Simulation summary

[HSE12] orthorhombic Ga2Zn2Y (space group Fmmm): computed bandgap energy = 0.0 eV
[DFT-HSE06] tetragonal AgLi2AsS4 (space group I-42m), (100)-plane biaxial strain: +4.5%, cell clamped out of plane: computed bandgap energy = 2.5 eV
[DFT-HSE06] tetragonal MgCa2Sr2Ba (space group I-4m2): computed bandgap energy = 0.0 eV
[DFT-PBEsol] Zr2TaNbO8F2 (space group P2): computed bandgap energy = 3.1 eV
[DFT-HSE06] orthorhombic PbBiZr2La2 (space group Imma): computed bandgap energy = 0.0 eV
[AM05] hexagonal MoSc2B6 (space group P6/mmm): computed bandgap energy = 0.0 eV
[DFT-HSE06] two-layer pseudowollastonite (CaSiO3) (space group C2/c), +2.4% uniaxial strain along [001], other dimensions held: computed bandgap energy = 6.4 eV
[DFT-HSE06] orthorhombic AlCu2Ag (space group Pmm2): computed bandgap energy = 0.0 eV
[AM05] tetragonal CuNb2 (space group I4/mcm): computed bandgap energy = 0.0 eV
[DFT-HSE06] Sc2AlInO6 (space group P21/c): computed bandgap energy = 6.0 eV
[LDA (VWN)] rhombohedral Sb (space group R-3m), +2.25% shear strain between [1-100] and [0001]: computed bandgap energy = 0.0 eV [experiment: unstrained Sb (amorphous): band gap 0.1 eV]
[DFT-HSE06] tetragonal MnFr2I4Cl2 (space group I4/mmm) (remark: doubtful: the run may have ended in a false, metastable or unconverged electronic or spin state): computed bandgap energy = 0.0 eV
[DFT (LDA)] cubic Pd3Zr (space group Pm-3m): computed bandgap energy = 0.0 eV
[DD-r2SCANH] tetragonal ZnAl2Se4 (zinc aluminum selenide) (space group I-42m): computed bandgap energy = 3.6 eV [experiment: ZnAl2Se4 (I-4): band gap 3.52 eV (13 K, optical energy gap)]
[AM05] rutile-type ruthenium(IV) oxide: computed bandgap energy = 0.0 eV [experiment: band gap 0 eV (a metal, no gap)]
[DFT-HSE06] monoclinic InTl2Rb3O6 (space group C2/m), at the lattice parameters of Cs3Tl2InO6: computed bandgap energy = 2.0 eV